Computed values

PBEsol run on AlScYN3 [P3m1] finished: calculated direct gap Eg,dir = 1.408 eV
PBE run on zinc-blende ZnSe [F-43m] (remark: without LO-TO splitting) finished: highest Γ-point phonon frequency = 195 1/cm; vs experimental value: highest zone-centre phonon = 205 cm⁻¹ (zinc blende, powder, 300 K, Raman scattering)
PBE+D3(BJ) run on antifluorite Li2Se [Fm-3m], -1% biaxial strain in the (111) plane finished: volume per atom = 16 Å³/atom; vs experimental value: unstrained Li2Se (Fm-3m): volume = 18.05 Å³/atom (diffraction)
PET-OMAD-S (machine-learned potential) run on HfNi2Si2 [I4/mmm] finished: single-crystal elastic constant C44 = 90.71 GPa, Poisson's ratio (Voigt–Reuss–Hill average) = 0.327, polycrystalline P-wave velocity = 5.505 km s⁻¹, transverse acoustic velocity vT in polycrystalline form = 2.793 km s⁻¹, Debye temperature from elastic wave velocities = 393.8 K
PBEsol run on antiperovskite CdNi3C finished: volume per atom = 11 Å³/atom
PBE run on Ta [Im-3m], at 4 GPa finished: volume per atom = 18 Å³/atom; vs experimental value: Ta (Im-3m) at ambient pressure: volume = 18.06 Å³/atom (diffraction)
r²SCAN run on SnPdAuIn [P3m1] finished: calculated E_gap = 0.0 eV
PBEsol run on WTiGe2 [P4mm] finished: calculated E_gap = 0.0 eV
PBEsol run on rock-salt SrS [Fm-3m], at 8 GPa finished: volume per atom = 24 Å³/atom; vs experimental value: SrS (Fm-3m) at ambient pressure: volume = 27.26 Å³/atom (diffraction)
PBEsol run on Au, at 12 GPa finished: volume per atom = 16 Å³/atom; vs experimental value: Au (Fm-3m) at ambient pressure: volume = 16.96 Å³/atom (diffraction)
PBE run on GaRu [R-3m] finished: near-Fermi-level density of states (DOS, window half-width ≈ 0.4 eV) = 0.773 states/eV per atom
r²SCAN run on AlB2-type ZrB2 [P6/mmm], +1% biaxial strain in the (10-10) plane finished: near-Fermi-level density of states (DOS, window half-width ≈ 0.2 eV) = 0.101 states/eV per atom, E(ε) − E(0) = 3.779 meV atom⁻¹, average in-plane normal stress (+ tensile, − compressive) = 5.789 GPa
mBJ run on MgGeN2 [R-3m] finished: hole conductivity effective mass (directional harmonic mean) = 0.748 m_0
LDA run on zinc-blende BeS, at 9 GPa finished: calculated direct gap Eg,dir = 5.472 eV
rev-vdW-DF2 run on altaite (PbTe) finished: bulk elastic modulus = 39 GPa; vs experimental value: bulk modulus = 41.1 GPa (NaCl type, single crystal, 298 K, ultrasonic)
PBEsol run on Bi [P63/mmc] finished: near-Fermi-level density of states (DOS, window half-width ≈ 0.4 eV) = 0.620 states/eV per atom, largest normal-mode wavenumber at the simulation cell's Brillouin-zone center = 62.90 1/cm, relative energy vs. the R-3m polymorph = 89.62 meV atom⁻¹
r²SCAN run on Al2NbTi [I-4m2] finished: product of resistivity and electron mean free path in the ab plane = 14.97 10⁻¹⁶ Ω m², c-axis resistivity–mean free path product = 11.02 10⁻¹⁶ Ω m²
LDA run on ZnAl2Se4 [I-4] finished: formation energy per atom = -0.8 eV/atom
r²SCAN run on Ru2W [I4/mmm] finished: near-Fermi-level density of states (DOS, window half-width ≈ 0.2 eV) = 1.176 states/eV per atom, average electron speed at the Fermi level = 4.351 10⁵ m/s, ħω_p (directional average) = 7.429 eV, basal-plane Drude plasma energy ħω_p = 7.924 eV, Drude plasma energy ħω_p along the c axis = 6.325 eV, ρ × λ (directional average) = 5.037 10⁻¹⁶ Ω m²
PBEsol run on Al [Fm-3m] finished: bulk elastic modulus = 82 GPa; vs experimental value: bulk modulus = 70 GPa
PBE run on α-YC2 finished: volume per atom = 14 Å³/atom; vs experimental value: volume = 13.95 Å³/atom (diffraction)
PBE run on ordered Ta0.5Nb0.5P [P-6m2] finished: formation energy per atom = -1.0 eV/atom
PET-OMAD-S (machine-learned potential) run on rock-salt PbSe [Fm-3m] finished: Hill-averaged shear modulus GH = 21.63 GPa, VRH Young's modulus = 56.38 GPa, single-crystal elastic constant C11 = 123.7 GPa, single-crystal elastic constant C12 = 9.79 GPa, single-crystal elastic constant C44 = 9.78 GPa, largest normal-mode wavenumber at the simulation cell's Brillouin-zone center = 74.36 1/cm; vs experimental value: shear modulus = 25.3 GPa (300 K, from measured sound speeds, ultrasonic pulse-echo), Young's modulus = 66.9 GPa (clausthalite), C11 = 124 GPa (cubic), C12 = 19.7 GPa (rock salt, 77.4 K), C44 = 15.9 GPa (300 K)
PBEsol run on K4ClF3 [Pm-3m] finished: mass per unit volume = 2.313 g/cm^3, mean nearest-neighbor separation = 2.816 angstrom, a-axis lattice constant = 5.632 angstrom, average bond length from Cl to its 6 closest atoms = 2.816 angstrom, average bond length from F to its 6 closest atoms = 2.816 angstrom
PET-OMAD-S (machine-learned potential) run on Cr [Im-3m], at 2 GPa finished: polycrystalline P-wave velocity = 6.989 km s⁻¹, transverse acoustic velocity vT in polycrystalline form = 3.490 km s⁻¹, Debye temperature from elastic wave velocities = 523.9 K; vs experimental value: Cr (Im-3m) at ambient pressure: longitudinal speed of sound = 6.65 km/s (polycrystal, 293 K), Debye temperature = 606 K (compiled low-temperature limit); Cr (bcc, Im-3m) at ambient pressure: transverse speed of sound = 3999 m/s (polycrystal)
r²SCAN run on fluorite-type CoSi2, -0.75% uniaxial strain along [001] finished: product of resistivity and electron mean free path in the ab plane = 9.262 10⁻¹⁶ Ω m², c-axis resistivity–mean free path product = 9.448 10⁻¹⁶ Ω m², E(ε) − E(0) = 0.305 meV atom⁻¹, σ (uniaxial, tension positive) = -1.099 GPa
LDA run on CdO [Fm-3m] finished: volume per atom = 12 Å³/atom; vs experimental value: volume = 12.94 Å³/atom (diffraction)
PBEsol run on ordered ScSe0.5S0.5 [P4/mmm] finished: mass per unit volume = 4.549 g/cm^3, mean nearest-neighbor separation = 2.637 angstrom, average bond length from S to its 6 closest atoms = 2.637 angstrom, average bond length from Se to its 6 closest atoms = 2.637 angstrom
PBEsol run on ordered Hf0.5Ti0.5Ge [P4/mmm] finished: mass per unit volume = 8.464 g/cm^3, mean nearest-neighbor separation = 2.630 angstrom, a-axis lattice constant = 3.723 angstrom, c lattice constant = 5.260 angstrom, average distance from the Ge site to its 6 nearest neighbors = 2.632 angstrom
PBEsol run on CsCl-type CdLa, at 1 GPa finished: near-Fermi-level density of states (DOS, window half-width ≈ 0.2 eV) = 1.256 states/eV per atom, average electron speed at the Fermi level = 3.401 10⁵ m/s, Hill-averaged shear modulus GH = 18.64 GPa, VRH Young's modulus = 50.23 GPa, single-crystal elastic constant C11 = 62.67 GPa, single-crystal elastic constant C12 = 50.87 GPa
PBEsol run on zinc-blende BP [F-43m], +1% uniaxial strain along [111] finished: a-axis lattice constant = 4.535 angstrom, mass per unit volume = 2.976 g/cm^3, mean nearest-neighbor separation = 1.961 angstrom, shortest bond length from B to its first coordination sphere = 1.961 angstrom, largest B–ligand distance in the first coordination shell = 1.973 angstrom, average lateral strain = -0.093 %; vs experimental value: unstrained BP (sphalerite, F-43m): density = 2.97 g/cm³ (theoretical (X-ray) density); unstrained BP (zinc blende, F-43m): a = 4.538 Å (single crystal, 100 K, single-crystal XRD)
PBEsol run on Li [Fm-3m] finished: single-crystal elastic constant C44 = 11.65 GPa, Poisson's ratio (Voigt–Reuss–Hill average) = 0.319; vs experimental value: Li (Im-3m): Poisson's ratio = 0.35 (298 K, Hill average of elastic constants measured by nanoindentation)